Simulation summary

Within PET-OMAD-S+D3(BJ) (machine-learned potential), cubic RhZrAs (F$\bar{4}$3m, cubic) is found to have a V/N of 17.8 Å³/atom. orthorhombic titanium orthosilicate (Cmmm, orthorhombic) (lattice fixed to that of SnSiO$_{4}$) was studied in HSE06, where its calculated minimum direct band gap equals 2.563 eV. As measured, SiC (3C (zinc blende), F-43m) at ambient pressure has a highest zone-centre phonon of 797.5 cm⁻¹ (292 K, FTIR reflectance). 6H-silicon carbide (P6$_{3}$mc, hexagonal) (under 5 GPa) was studied in PBEsol (remark: without LO-TO splitting), where its ω$_{max}$(Γ) equals 953 cm-1. tetragonal Zn$_{2}$SrAs$_{2}$ (I4/mmm, tetragonal) was studied in HSE06, where its ρ$_{calc}$ equals 5.569 g cm⁻³, its avg. NN distance r$_{NN}$ equals 2.727 Å, its cell parameter a equals 4.049 Å, its unit cell dimension c equals 13.40 Å and its average distance from the Zn site to its 4 nearest neighbors equals 2.567 Å. Within PBEsol, tetragonal Zn$_{6}$CoSr (P4/mmm, tetragonal) is found to have a minimum optical phonon frequency ω$_{min}$ at the Γ point (imaginary modes negative) of 42.40 cm-1. tetragonal Au$_{2}$ScBa (P4/mmm, tetragonal) was studied in AM05, where its DOS within ~0.2 eV of E$_{F}$ equals 0.844 states/eV per atom and its avg. Fermi velocity v$_{F}$ equals 4.130 10⁵ m/s. SnSi5C6 (P-4m2) was studied in LDA (remark: doubtful), where its average electron effective mass equals 0.37 m_e. Within WC, monoclinic zinc tantalate (C2, monoclinic) (remark: doubtful) is found to have an average electron effective mass of 1.00 m_e. As measured, BN (rhombohedral, R3m) at ambient pressure has a = 2.504, c = 10.01 Å (hexagonal axes) and a density of 2.25 g/cm³. Within r2SCAN+rVV10, r-boron nitride (under 1.5 GPa) is found to have a cell parameter a of 2.499 Å, a unit cell dimension c of 9.387 Å, a ρ$_{calc}$ of 2.436 g cm⁻³, an avg. NN distance r$_{NN}$ of 1.443 Å, a shortest N–neighbor distance in the first coordination shell of 1.443 Å and a longest N–X distance (X = first-shell neighbor) of 1.443 Å. Within PBEsol, cubic AlNi$_{2}$Si (Fm$\bar{3}$m, cubic) is found to have a DOS within ~0.2 eV of E$_{F}$ of 0.291 states/eV per atom, an avg. Fermi velocity v$_{F}$ of 8.047 10⁵ m/s, an arithmetic mean of the Voigt and Reuss shear moduli of 62.30 GPa, a modulus of elasticity (Hill average) of 169.1 GPa, an elastic modulus C$_{11}$ of 235.8 GPa and an elastic modulus C$_{12}$ of 177.3 GPa. Within HSE06, monoclinic TiZr$_{2}$S$_{6}$ (C2/m, monoclinic) is found to have a calculated minimum direct band gap of 1.347 eV. Within HSE03, tetragonal Al$_{4}$FeMn$_{3}$ (P4/mmm, tetragonal) (remark: doubtful: it relaxed to a cell whose proportions differ from the given one's by over 8%) is found to have a DOS within ~0.2 eV of E$_{F}$ of 0.346 states/eV per atom, a spin polarization around the Fermi energy of -44.14 %, an arithmetic mean of the Voigt and Reuss shear moduli of 42.34 GPa, a modulus of elasticity (Hill average) of 110.3 GPa, an elastic modulus C$_{11}$ of 121.4 GPa and an elastic modulus C$_{12}$ of 86.48 GPa. monoclinic rubidium carbodiimide (C2/m, monoclinic) was studied in MS0 (remark: doubtful), where its harmonic average of the effective mass of holes over crystal directions equals 2.666 m_e. Within r²SCAN, tetragonal Ru$_{2}$BaC$_{2}$ (I4/mmm, tetragonal) is found to have a V/N of 16.4 Å³/atom. Within HSE06, tetragonal CuYOTe (P4/nmm, tetragonal) is found to have a calculated bandgap energy of 2.14 eV. Within MACE-MPA-0 (machine-learned potential), monoclinic ZrSrP$_{2}$O$_{8}$ (C2/m, monoclinic) (remark: without LO-TO splitting) is found to have an ω$_{max}$(Γ) of 1141 cm-1.